{"formula": "cubic MgRh2Al", "sg": "Fm-3m, no. 225", "xc": "r2SCAN", "cell volume per atom [A^3/atom]": 14}
{"formula": "rhombohedral antimony(III) oxyfluoride (SbOF)", "sg": "R3, no. 146", "expt.": "SbOF (Pnma): volume = 16.62 Å³/atom (diffraction)", "xc": "r²SCAN+D4", "cell volume per atom [A^3/atom]": 19}
{"formula": "tetragonal BaPbW2O8", "sg": "I-4m2, no. 119", "xc": "r2SCAN", "cell volume per atom [A^3/atom]": 18}
{"formula": "hexagonal RaPdCd", "sg": "P-62m, no. 189", "xc": "PBE", "cell volume per atom [A^3/atom]": 29}
{"formula": "hexagonal BaAl5", "sg": "P6/mmm, no. 191", "xc": "r2SCAN", "cell volume per atom [A^3/atom]": 22}
{"formula": "rhombohedral LiMg2IO6", "sg": "R3, no. 146", "xc": "r2SCAN", "cell volume per atom [A^3/atom]": 11}
{"formula": "CaHgOCl2", "sg": "C2/m", "xc": "r²SCAN+rVV10", "cell volume per atom [A^3/atom]": 22}
{"formula": "cubic Li3Ir", "sg": "Fm-3m, no. 225", "xc": "LDA", "cell volume per atom [A^3/atom]": 12}
{"formula": "monoclinic Hg2ZnF4", "sg": "C2/c, no. 15", "xc": "r²SCAN+rVV10", "cell volume per atom [A^3/atom]": 15}
{"formula": "tetragonal CaTaN2", "sg": "P4/nmm, no. 129", "xc": "r2SCAN", "cell volume per atom [A^3/atom]": 15}
{"formula": "RbPN2", "sg": "I-42d", "xc": "r2SCAN", "cell volume per atom [A^3/atom]": 13}
{"formula": "tetragonal LiMg2In2", "sg": "I4/mmm, no. 139", "xc": "r2SCAN", "cell volume per atom [A^3/atom]": 22}
{"formula": "monoclinic diamminecadmium chloride (Cd(NH3)2Cl2)", "sg": "C2/m, no. 12", "xc": "r²SCAN+D4", "cell volume per atom [A^3/atom]": 12}
{"formula": "rhombohedral potassium hexafluoroarsenate", "sg": "R-3, no. 148", "expt.": "volume = 14.17 Å³/atom (291 K, diffraction)", "xc": "r2SCAN", "cell volume per atom [A^3/atom]": 15}
{"formula": "rhombohedral CeCdN2", "sg": "R-3m, no. 166", "xc": "r2SCAN", "cell volume per atom [A^3/atom]": 18}
{"formula": "tetragonal Ac2PtHg2Tl2In4", "sg": "P4/mmm, no. 123", "xc": "r2SCAN", "cell volume per atom [A^3/atom]": 27}
{"formula": "monoclinic metaboric acid (HBO2)", "sg": "P21, no. 4", "expt.": "HBO2 (P21/c): volume = 8.87 Å³/atom (diffraction)", "xc": "r2SCAN", "cell volume per atom [A^3/atom]": 7}
{"formula": "orthorhombic tellurium dioxide (TeO2)", "sg": "P212121, no. 19", "expt.": "volume = 15.23 Å³/atom (diffraction)", "xc": "r²SCAN+rVV10", "cell volume per atom [A^3/atom]": 15}
{"formula": "orthorhombic AcSn2", "sg": "Cmcm, no. 63", "xc": "PBE", "cell volume per atom [A^3/atom]": 33}
{"formula": "monoclinic CuMnInSe2", "sg": "Cm, no. 8", "xc": "r2SCAN", "cell volume per atom [A^3/atom]": 23}
{"formula": "cubic Li2RhGa", "sg": "F-43m, no. 216", "expt.": "volume = 13.72 Å³/atom (diffraction)", "xc": "r2SCAN", "cell volume per atom [A^3/atom]": 13}
{"formula": "orthorhombic Sn2TeSe", "sg": "Pmn21, no. 31", "xc": "r²SCAN+rVV10", "cell volume per atom [A^3/atom]": 30}
{"formula": "tetragonal Rb2Br3ClF2", "sg": "P4mm, no. 99", "xc": "r2SCAN", "cell volume per atom [A^3/atom]": 29}
{"formula": "orthorhombic RbSbClF5", "sg": "Cmcm, no. 63", "xc": "PBEsol", "cell volume per atom [A^3/atom]": 21}
{"formula": "rhombohedral Li2PtP", "sg": "R-3m, no. 166", "xc": "r2SCAN", "cell volume per atom [A^3/atom]": 15}
{"formula": "rhombohedral LuGaSeS", "sg": "R3m, no. 160", "xc": "r2SCAN", "cell volume per atom [A^3/atom]": 24}
{"formula": "orthorhombic TiGeO4", "sg": "Cmcm, no. 63", "xc": "r2SCAN", "cell volume per atom [A^3/atom]": 12}
{"formula": "tetragonal CaTi2N2", "sg": "I4/mmm, no. 139", "xc": "r2SCAN", "cell volume per atom [A^3/atom]": 14}
{"formula": "tetragonal LiMgSn4", "sg": "P4/mmm, no. 123", "xc": "r2SCAN", "cell volume per atom [A^3/atom]": 24}
{"formula": "hexagonal NaBeSb", "sg": "P63/mmc, no. 194", "expt.": "volume = 23.10 Å³/atom (diffraction)", "xc": "r²SCAN+rVV10", "cell volume per atom [A^3/atom]": 23}
{"formula": "hexagonal Ba2AgPI2", "sg": "P63/mmc, no. 194", "xc": "r²SCAN+rVV10", "cell volume per atom [A^3/atom]": 37}
{"formula": "Nb6RhPd", "sg": "Pm-3", "xc": "r²SCAN+rVV10", "cell volume per atom [A^3/atom]": 17}